Compound; Symmetry; System; observed; Functional; Remark; Atomic volume [Å³/atom]
Ti3S4Te2; P-3m1, trigonal; -; -; PBE+D3(BJ); -; 20.1
PbZnSe2; R-3m, rhombohedral; -; -; PBE+SOC; -; 24.7
SnGeSb4Te8; R-3m, rhombohedral; pressure: 3 GPa; -; rev-vdW-DF2; -; 29.8
NiRu; P4/mmm, tetragonal; -; -; rSCAN; -; 12.0
rock-salt ZrN; Fm-3m; +1.2% biaxial strain in the (001) plane; unstrained ZrN (Fm-3m): volume = 11.99 Å³/atom (diffraction); PET-MAD-S 1.6 (machine-learned potential); -; 12.4
PbIrPAs; P3m1; -; -; PBEsol; -; 23.7
TaGe; F-43m, cubic; -; -; PBE; -; 25.0
PNbS4; I-4, tetragonal; under biaxial strain of +1% in the (001) plane; -; PBEsol; -; 24.8
Cd2PI; P3m1, trigonal; under biaxial strain of -0.8% in the (0001) plane; -; LDA; -; 29.8
Si7C; P3m1; -0.8% uniaxial strain along [11-20]; -; PBE; -; 17.8
KLiSbNbO6; R3, rhombohedral; -; -; SevenNet-l3i5+D3(BJ) (machine-learned potential); -; 12.1
NaZnHCl2; Pmmm, orthorhombic; pressure: 5 GPa; -; PBEsol; -; 15.3
Co4GeSi3; R3, rhombohedral; -; -; PET-OMAD-S (machine-learned potential); -; 10.9
Mn3Pt; P-4m2, tetragonal; -; Mn3Pt (Pm-3m): volume = 14.08 Å³/atom (diffraction); PBEsol; -; 12.6
Mg3Cd3Zn2O8; Pmm2, orthorhombic; -; -; PBE; -; 11.3
Ca2TiSiO6; P4/mmm; -0.75% uniaxial strain along [001]; unstrained Ca2TiSiO6 (Fm-3m): volume = 10.17 Å³/atom (diffraction); PBE; -; 10.5
FeCl2; P4_2/mnm, tetragonal; -; FeCl2 (R-3m): volume = 21.91 Å³/atom (diffraction); PET-OMat-S (machine-learned potential); not the ground state; 21.1
AlScSi2O7; C2, monoclinic; -; -; MACE-MPA-0 (machine-learned potential); -; 10.8
NaMnH3; Pm-3m; -0.75% biaxial strain in the (111) plane; -; SevenNet-0 (machine-learned potential); not the ground state; 9.0
NbTiWSi6; P2, monoclinic; -; -; optB88-vdW; -; 14.4
Nb3W3C2N4; Cm, monoclinic; -; -; PBE; -; 10.5
YNbC2; R-3m, rhombohedral; -; -; PBEsol; -; 12.9
MoSnS4; Cmmm; -; -; MACE-MPA-0 (machine-learned potential); -; 21.6
NiW3; Fm-3m; -; -; MACE-MPA-0 (machine-learned potential); -; 14.8